Ga2AlAsSb2 (space group P3m1) by DFT (PBEsol) => computed smallest direct gap 0.182 eV
rhombohedral aluminum carbide (space group R3̄m, rhombohedral) by DFT (PBEsol) => lowest ω_opt(Γ) (< 0 if imaginary) 167.8 cm^-1, orientationally averaged electronic relative permittivity εr,∞ 8.103, directionally averaged long-wavelength refractive index 2.846; vs observed: refractive index 2.7 (at 589 nm, single value)
WMoTa2S8 (space group P3m1) by PBE+D3(BJ) => volume 18.1 Å³ per atom
tetragonal perovskite PbVO₃ by CHGNet 0.3.0 (machine-learned potential) (remark: doubtful: it relaxed to a cell whose proportions differ from the given one's by over 8%) => volume 14.8 Å³ per atom; vs observed: volume 13.53 Å³/atom (300 K, diffraction)
orthorhombic GeZrO₄ (space group Cmmm, orthorhombic) by PBE+U => computed electronic band gap 1.03 eV
rhombohedral AuFe (space group R3̄m, rhombohedral) by SCAN (remark: doubtful: it includes the strain energy of another functional's geometry) => formation enthalpy 0.12 eV/atom
wurtzite magnesium oxide (space group P6₃mc, hexagonal), under 3 GPa pressure by DFT (PBEsol) => volumetric strain -8.543 %
orthorhombic ordered Ni₂Ge₀.₇₅Si₀.₂₅ (space group Pmm2, orthorhombic), [010] axis strained uniaxially by -1.5% by DFT (PBEsol) => DOS near EF (about ±0.4 eV) 0.549 states/eV per atom, energy relative to the unstrained structure 2.349 meV per atom, uniaxial stress (+ tensile, − compressive) -4.580 GPa